DFT results

Sc2GeS5 (Imm2, no. 44) by r2SCAN+rVV10 -> density 3.13 g/cm³, energy above competing phases 27 meV/atom, cohesive energy 4.99 eV/atom
GaAlO3 (Pna21) by r2SCANh -> computed band gap 5.2 eV; vs measured: GaAlO3 (alloy, R-3c): band gap 6.45 eV (film, XPS energy-loss onset)
WNi3P4 (Pmmn, no. 59), spin-restricted by r2SCAN+rVV10 -> formation energy -0.3 eV per atom
MgZnScAlS5 (P3m1, no. 156) by optB86b-vdW -> density 2.95 g/cm³, energy above competing phases 81 meV/atom